Computed values

Formula  Space group  Theory  Remark  Result  observed
Eu2AsI  R-3m  r²SCAN  -  maximum on-site magnetic moment 6.85 μ_B; spontaneous magnetization 1.22 T; magnitude of the spin polarisation P at the Fermi energy 100 %; energetic preference for ferromagnetism over the lowest-lying alternative ordering 5 meV per magnetic atom  -
Co2CaKN2  P-4m2, #115  r²SCAN  -  maximum on-site magnetic moment 1.69 μ_B; spontaneous magnetization 0.00 T; magnitude of the spin polarisation P at the Fermi energy 0.0 %; energetic preference for ferromagnetism over the lowest-lying alternative ordering -326 meV per magnetic atom  -
MnBe2O3  Pca21, #29  r2SCAN+U+rVV10  the magnetic order is undecided  maximum on-site magnetic moment 4.10 μ_B; spontaneous magnetization 0.00 T; energetic preference for ferromagnetism over the lowest-lying alternative ordering -22.8 meV per magnetic atom  -
ReCrO4  C2/m, #12  r2SCAN+rVV10  -  maximum on-site magnetic moment 2.25 μ_B; spontaneous magnetization 0.00 T; magnitude of the spin polarisation P at the Fermi energy 0.0 %; energetic preference for ferromagnetism over the lowest-lying alternative ordering -53 meV per magnetic atom  ordered moment = 1.91 μB (for Cr, 2 K, neutron powder diffraction)
Zn3Co2La  P6/mmm, #191  GGA-PBE  -  maximum on-site magnetic moment 0.81 μ_B; spontaneous magnetization 0.00 T; magnitude of the spin polarisation P at the Fermi energy 0.0 %; energetic preference for ferromagnetism over the lowest-lying alternative ordering -12 meV per magnetic atom  -
NaCrO6S  Ama2, #40  r2SCAN+U  -  maximum on-site magnetic moment 0.76 μ_B; spontaneous magnetization 0.00 T; energetic preference for ferromagnetism over the lowest-lying alternative ordering -14 meV per magnetic atom  -
Pt2MnZr  Fm-3m, #225  r²SCAN  the magnetic order is undecided  maximum on-site magnetic moment 4.25 μ_B; spontaneous magnetization 0.00 T; magnitude of the spin polarisation P at the Fermi energy 0.0 %; energetic preference for ferromagnetism over the lowest-lying alternative ordering -2 meV per magnetic atom  -
CaNb3O6  Immm  r²SCAN  -  maximum on-site magnetic moment 0.18 μ_B; spontaneous magnetization 0.00 T; energetic preference for ferromagnetism over the lowest-lying alternative ordering -9 meV per magnetic atom  -
Gd9C2O6Cl2  R-3m, #166  GGA-PBE  -  maximum on-site magnetic moment 6.85 μ_B; spontaneous magnetization 0.00 T; magnitude of the spin polarisation P at the Fermi energy 0.0 %; energetic preference for ferromagnetism over the lowest-lying alternative ordering -15 meV per magnetic atom  -
MnSr3AsF5  R3m, #160  r²SCAN  -  maximum on-site magnetic moment 3.83 μ_B; spontaneous magnetization 0.00 T; energetic preference for ferromagnetism over the lowest-lying alternative ordering -154 meV per magnetic atom  -
CuLa2Br  Fm-3m, #225  r²SCAN  -  maximum on-site magnetic moment 0.25 μ_B; spontaneous magnetization 0.13 T; magnitude of the spin polarisation P at the Fermi energy 10 %; energetic preference for ferromagnetism over the lowest-lying alternative ordering 2 meV per magnetic atom  -
Ag2Na5F8  Cmmm, #65  r²SCAN  the magnetic order is undecided  maximum on-site magnetic moment 0.38 μ_B; spontaneous magnetization 0.06 T; magnitude of the spin polarisation P at the Fermi energy 89 %; energetic preference for ferromagnetism over the lowest-lying alternative ordering 0.0 meV per magnetic atom  -
FePdOCl3  P21/m  r2SCAN+U+rVV10  -  maximum on-site magnetic moment 3.88 μ_B; spontaneous magnetization 0.00 T; energetic preference for ferromagnetism over the lowest-lying alternative ordering -116 meV per magnetic atom  -
MnCuSeI  P4/nmm, #129  GGA-PBE  -  maximum on-site magnetic moment 3.64 μ_B; spontaneous magnetization 0.00 T; energetic preference for ferromagnetism over the lowest-lying alternative ordering -645 meV per magnetic atom  -
KMoF4  C2/m  r²SCAN  -  maximum on-site magnetic moment 1.66 μ_B; spontaneous magnetization 0.00 T; energetic preference for ferromagnetism over the lowest-lying alternative ordering -30 meV per magnetic atom  -
MgMn2F6  P42/mnm  r2SCAN+U  -  maximum on-site magnetic moment 4.26 μ_B; spontaneous magnetization 0.00 T; energetic preference for ferromagnetism over the lowest-lying alternative ordering -7.3 meV per magnetic atom  -
NiK2F5  Pbam, #55  r2SCAN+U  -  maximum on-site magnetic moment 0.91 μ_B; spontaneous magnetization 0.00 T; energetic preference for ferromagnetism over the lowest-lying alternative ordering -81 meV per magnetic atom  -
V2LiF6  P42/mnm, #136  r²SCAN  -  maximum on-site magnetic moment 1.91 μ_B; spontaneous magnetization 0.58 T; magnitude of the spin polarisation P at the Fermi energy 100 %; energetic preference for ferromagnetism over the lowest-lying alternative ordering 14.2 meV per magnetic atom  -
V2Ca3Na2F12  Cm, #8  r2SCAN+U  -  maximum on-site magnetic moment 2.20 μ_B; spontaneous magnetization 0.00 T; energetic preference for ferromagnetism over the lowest-lying alternative ordering -72 meV per magnetic atom  -
FeV2Si2  P4/mbm, #127  r²SCAN  -  maximum on-site magnetic moment 2.67 μ_B; spontaneous magnetization 0.00 T; magnitude of the spin polarisation P at the Fermi energy 0.0 %; energetic preference for ferromagnetism over the lowest-lying alternative ordering -157.9 meV per magnetic atom  -
TiMnSm2O6  P21/c, #14  HSE06  4f moments left out  maximum on-site magnetic moment 4.19 μ_B; spontaneous magnetization 0.00 T  -
Tl4Ca3Mn2S7  P-3m1  r²SCAN  -  maximum on-site magnetic moment 4.45 μ_B; spontaneous magnetization 0.00 T; energetic preference for ferromagnetism over the lowest-lying alternative ordering -4 meV per magnetic atom  -
GaCo2  P63/mmc, #194  GGA-PBE  -  maximum on-site magnetic moment 1.41 μ_B; spontaneous magnetization 0.67 T; magnitude of the spin polarisation P at the Fermi energy 76 %; energetic preference for ferromagnetism over the lowest-lying alternative ordering 12 meV per magnetic atom  -
CuRbCl3  Pbcn, #60  r2SCAN+rVV10  -  maximum on-site magnetic moment 0.58 μ_B; spontaneous magnetization 0.00 T; energetic preference for ferromagnetism over the lowest-lying alternative ordering -4 meV per magnetic atom  -